Computed values

According to GGA-PBEsol, a M'-type TaYO4(010) slab (10.8-Å-thick slab) has a calculated VBM–CBM gap of 4.13 eV. In the lab, TaYO4 (P2/c) shows an optical gap of 5.1 eV (at an unstated temperature, from absorption and luminescence, on a powder).